tantalum tungsten titanium oxide Ta₂WTiO₈ (Pm) by revTPSS => cell volume per atom 11 Å3/atom
tungsten molybdenum nitride W₃Mo₅N₈ (Cm), (001) plane strained biaxially by -2% by r²SCAN => cell volume per atom 10 Å3/atom
zirconium niobium nitride ZrNbN₂ (P-6m2), under uniaxial strain of +4.5% in the [11-20] direction by LDA => cell volume per atom 11 Å3/atom
B2 FeCo (Pm-3m) by EAM (force field) => cell volume per atom 11 Å3/atom [measured: volume = 11.66 Å³/atom (diffraction)]
zinc cadmium telluride ZnCdTe₂ (P-4m2) by PBE => cell volume per atom 33 Å3/atom
Co3Cu3Ni2 (Pmm2) by PBEsol => cell volume per atom 11 Å3/atom
tin tungsten oxide SnWO₅ (I4mm), at 20 gigapascals by PBEsol => cell volume per atom 15 Å3/atom
Cd₆SSe₅ (Cm) by Stillinger-Weber (force field) => cell volume per atom 27 Å3/atom
mercury silver chloride HgAg₆Cl₈ (Fm-3m) by GFN1-xTB (tight binding) => cell volume per atom 23 Å3/atom
scandium gallium oxide ScGaO₃ (P6₃/mmc), (11-20) plane strained biaxially by -1.2% by r²SCAN => cell volume per atom 11 Å3/atom
Fe-Co-Pd compound Fe₈Co₅Pd₃ (Cmm2), (001) plane strained biaxially by -3% by EAM (force field) (remark: doubtful: it relaxed to a cell whose proportions differ from the given one's by over 8%) => cell volume per atom 12 Å3/atom
hafnium tantalum carbide HfTa₂C₃ (Immm), (001) plane strained biaxially by -1.5% by r²SCAN => cell volume per atom 11 Å3/atom
Sn2ZrHfO6 (P4/mmm) by MACE-MPA-0 (machine-learned potential) => cell volume per atom 14 Å3/atom
calcium zirconium tin oxide Ca₃ZrSn₂O₉ (Cmmm) by r²SCAN => cell volume per atom 13 Å3/atom
hexagonal nickel(II) sulfide, under uniaxial strain of +2% in the [1-100] direction by LDA => cell volume per atom 13 Å3/atom [measured: unstrained NiS (P63/mmc): volume = 13.71 Å³/atom (300 K, diffraction)]
PbAs₂O₆ (P-31m), at 5 gigapascals by PET-OMat-S (machine-learned potential) => cell volume per atom 13 Å3/atom
zirconium titanium germanide ZrTiGe₂ (Amm2) by LDA => cell volume per atom 17 Å3/atom
cubic lead zirconate by PBEsol => cell volume per atom 14 Å3/atom [measured: PbZrO3 (Pbam): volume = 14.27 Å³/atom (100 K, diffraction)]
PbMgSSe (Pmm2) by PET-OMat-S (machine-learned potential) => cell volume per atom 27 Å3/atom
SrZrCu4Si4 (P4mm) by SevenNet-l3i5 (machine-learned potential) => cell volume per atom 16 Å3/atom
NbPSe (Immm), under uniaxial strain of +1% in the [010] direction by PET-MAD-S 1.6 (machine-learned potential) => cell volume per atom 17 Å3/atom [measured: unstrained NbPSe (Immm): volume = 17.15 Å³/atom (diffraction)]
cobalt nickel silicide CoNi₃Si₄ (Pm), under uniaxial strain of +2% in the [010] direction by PBE => cell volume per atom 12 Å3/atom
InGaTe2 (I222), -2% biaxial strain in the (010) plane by PBE => cell volume per atom 30 Å3/atom
InGaS2 (P-6m2), +4.5% biaxial strain in the (0001) plane by optB88-vdW => cell volume per atom 26 Å3/atom